Simulation summary

Q: What does r2SCAN give for V₃Re₃BeSi₂ (space group P-62m)?
A: The ρ is 11.22 g/cm^3, the cohesive energy (E_coh) is 6.00 eV atom⁻¹ and the density of states at the Fermi energy is 0.30 per eV per atom.

Q: What does PBE give for HfB (space group Pbam)?
A: The heat of formation is -0.73 eV atom⁻¹.
In the lab, HfB (phase not stated) shows a formation enthalpy of -47 kcal/mol (298 K).

Task: estimate the HSE06 result for Li₂InAlS₄ (space group Pc).
Answer: calculated band gap Eg 4.03 eV

Task: estimate the r2SCAN result for KY2CuSe4 (space group Cmcm).
Answer: mean atomic volume 25.6 Å3/atom

Task: estimate the G₀W₀@r²SCAN result for NaInS2 (space group R-3m).
Answer: calculated Eg,dir − Eg (G0W0, no excitonic effects) 0.24 eV

Task: estimate the HSE06 result for CuGaSe₂ (space group Pna2₁).
Answer: calculated band gap Eg 1.46 eV
In the lab, CuGaSe2 (chalcopyrite, I-42d) shows a band gap of 1.68 eV.

Q: What does PBE give for LiSrSb (space group Pnma)?
A: The mean atomic volume is 27.7 Å3/atom.
As measured, it has a volume of 27.29 Å³/atom (diffraction).

Task: estimate the PBE result for MnFe₂Co (space group Fm-3m).
Answer: heat of formation 0.08 eV atom⁻¹